Computed values

According to HSE06+D3, copper mercury indium sulfide (Cu2HgIn2S5) [No. 20] has a theoretical least direct gap of 1.13 eV, a theoretical band gap with spin-orbit coupling of 1.12 eV, a density of 5.56 g/cm³ and an energy above competing phases of 5 meV/atom.
At the DFT-HSE06 level, Sn2BF7 [No. 14] shows a theoretical least direct gap of 5.63 eV.
At the DFT-HSE06 level, YNbO2(SeO3)2 [Cmce] shows a theoretical least direct gap of 3.86 eV.
At the DFT-HSE06 level, Ag2TeS3 [No. 9] shows a theoretical least direct gap of 1.97 eV and a theoretical band gap with spin-orbit coupling of 1.94 eV.
According to DFT-HSE06, lanthanum bismuth sulfide (La3BiS6) [No. 11] has a theoretical least direct gap of 1.82 eV and a theoretical band gap with spin-orbit coupling of 1.75 eV.
According to DFT-HSE06, copper molybdenum oxide (Cu2MoO4) [No. 141] has a theoretical least direct gap of 3.08 eV, a density of 3.92 g/cm³ and an energy above competing phases of 31 meV/atom.
At the DFT-HSE06 level, monoclinic germanium arsenide shows a theoretical least direct gap of 1.02 eV and a theoretical band gap with spin-orbit coupling of 1.01 eV. In experiments on GeAs (C2/m), the band gap is 0.8 eV (monoclinic layered, single crystal, 77 K, scanning tunnelling spectroscopy).
At the DFT-HSE06 level, barium lanthanum silver telluride (BaLaAgTe3) [No. 63] shows a theoretical least direct gap of 1.86 eV and a theoretical band gap with spin-orbit coupling of 1.35 eV.